First-principles data

LiNbO$_{3}$ (LN) (space group No. 42) | HSE06 | calculated energy band gap: 4.27 eV; vs experimental value: LiNbO3 (R3c): band gap 4.19 eV (ultraviolet reflectivity)
Sc$_{2}$ClF$_{5}$ (space group No. 44) | HSE06 | calculated energy band gap: 6.24 eV
NaBO$_{2}$ (sodium metaborate) (space group No. 166) | HSE06 | calculated energy band gap: 5.97 eV
Rb$_{2}$TeI$_{6}$ (rubidium hexaiodotellurate) (space group No. 87) | HSE06 | calculated energy band gap: 1.98 eV; vs experimental value: Rb2TeI6 (P4/mnc): optical gap 1.43 eV (optical)